First-principles data

trigonal CaMg2As2 (P-3m1, No. 164) | r2SCAN+rVV10 | volume: 23 Å³ per atom [observed: volume = 23.26 Å³/atom (diffraction)]
tetragonal LuBiO2Cl2 (P4mm, No. 99) | DFT-HSE06 | calculated band gap: 4.0 eV
tetragonal Cs2CoF5 (P4/mmm, No. 123) | r2SCAN+U | volume: 21 Å³ per atom
K2CaC4 (Pn-3m) | DFT-HSE06 | calculated band gap: 4.6 eV